{"formula": "tetragonal MnRh2Al3 intermetallic", "sg": "P4/mmm, #123", "xc": "AM05", "net magnetization [μB/atom]": 0.3}
{"formula": "rhombohedral aluminium nitride (AlN)", "sg": "R3m, #160", "xc": "hybrid DFT (HSE06)", "remark": "doubtful: it includes the strain energy of another functional's geometry", "E − EWZ [meV per atom]": 16.17}
{"formula": "orthorhombic indium(II) sulfide (InS)", "sg": "Fmm2, #42", "xc": "r²SCAN+rVV10", "V/N [Å³ per atom]": 27, "experiment": "InS (Pnnm): volume 23.29 Å³/atom (diffraction)"}
{"formula": "RhCoP", "sg": "F-43m", "xc": "SCAN+rVV10", "V/N [Å³ per atom]": 12}
{"formula": "rhombohedral lithium lanthanum telluride LiLaTe2", "sg": "R-3m, #166", "xc": "SevenNet-l3i5 (machine-learned potential)", "lowest optical-branch frequency at the BZ center (negative for an imaginary mode) [cm^-1]": -25.09}
{"formula": "tetragonal Ir2RhCu intermetallic", "sg": "P4mm, #99", "xc": "DFT (r2SCAN)", "V/N [Å³ per atom]": 13}
{"formula": "rhombohedral MgHg4S3Te2", "sg": "R3m, #160", "xc": "hybrid DFT (HSE06)", "V/N [Å³ per atom]": 29}
{"formula": "trigonal SrCaNI", "sg": "P-3m1, #164", "case": "-1.5% biaxial strain in the (0001) plane, other dimensions held", "xc": "DFT (PBEsol)", "static dielectric constant": 15}
{"formula": "Zr4CO3", "sg": "Pm-3m", "xc": "MACE-MPA-0 (machine-learned potential)", "θD from elastic constants [K]": 492.4}
{"formula": "monoclinic PbCdBr2I2", "sg": "C2/m, #12", "case": "+2.25% shear strain between [010] and [001]", "xc": "HSE06+D3", "remark": "without LO-TO splitting", "maximum zone-center phonon frequency (no LO-TO splitting) [cm^-1]": 134}
{"formula": "tetragonal Al4NPAs2", "sg": "P-4m2, #115", "case": "on the lattice of Ga4NPAs2", "xc": "hybrid DFT (HSE06)", "computed energy band gap [eV]": 1.4}
{"formula": "Y3NiAl3Ge2", "sg": "P-62m", "xc": "GAM", "V/N [Å³ per atom]": 19, "experiment": "volume 19.31 Å³/atom (diffraction)"}
{"formula": "orthorhombic magnesium cadmium mercury telluride MgCd2Hg2Te5", "sg": "Imm2, #44", "xc": "DFT (r2SCAN)", "lowest optical-branch frequency at the BZ center (negative for an imaginary mode) [cm^-1]": 20.61}
{"formula": "cubic sodium gold bromide Na2AuBr", "sg": "Fm-3m, #225", "xc": "DFT (PBEsol)", "CBM effective mass [m0]": 0.23}
{"formula": "orthorhombic Cd5STe4", "sg": "Imm2, #44", "xc": "PET-OMAD-S (machine-learned potential)", "formation energy from the elements [eV atom⁻¹]": -0.4}
{"formula": "D022 VPt3", "sg": "I4/mmm, #139", "case": "+3% biaxial strain in the (100) plane, other dimensions held", "xc": "hybrid DFT (HSE06)", "lowest optical-branch frequency at the BZ center (negative for an imaginary mode) [cm^-1]": 44.82}